Calculated properties

With r2SCAN+SOC, we obtain for BaK2O7Ta2 (I4/mmm, no. 139) (P = 8 GPa) a volume of 14 Å³/atom.
Calculations on trigonal BaSi2 (P-3m1) (at 2 GPa) with DFT (r2SCAN) yield a lattice constant a of 4.021 Å, a lattice constant c of 5.284 Å, a density of 4.343 g/cm³, a mean distance to the nearest neighbour of 2.700 Å, a shortest distance from Ba to its first shell of neighbours of 3.281 Å and a longest distance from Ba to its first shell of neighbours of 3.281 Å. In experiments on BaSi2 (P-3m1) at ambient pressure, a = 4.061, c = 5.293 Å (polycrystal, powder XRD). In experiments on BaSi2 (high-pressure form, EuGe2 type, P-3m1), the density is 4.26 g/cm³.
Calculations on YAsO3 (R3m) with TM yield a computed smallest direct gap of 4.310 eV.
With r2SCAN+D3(BJ)-ATM, we obtain for Ba2BiCs2Sb (P-4m2, no. 115) (remark: doubtful) a hole mass (harmonic mean over directions) of 1.057 m_e.
With r2SCAN+rVV10, we obtain for CrFeMn2Ti2 (C2/m, no. 12) (remark: doubtful: it includes the strain energy of another functional's geometry) a formation energy of -0.1 eV/atom.
With SevenNet-0 (machine-learned potential), we obtain for P2Rb4Sn (R-3m, no. 166) a formation energy of -0.3 eV/atom.
With DFT (r2SCAN), we obtain for ordered Ag2SnSTe1.5Se0.5 (P1, no. 1) a lowest optical phonon at the zone centre (negative if imaginary) of 23.83 cm⁻¹.
With rev-vdW-DF2, we obtain for chloromagnesite (Cl2Mg) (remark: doubtful) a lattice thermal conductivity along the c axis at 300 K of 1.387 W/(m K).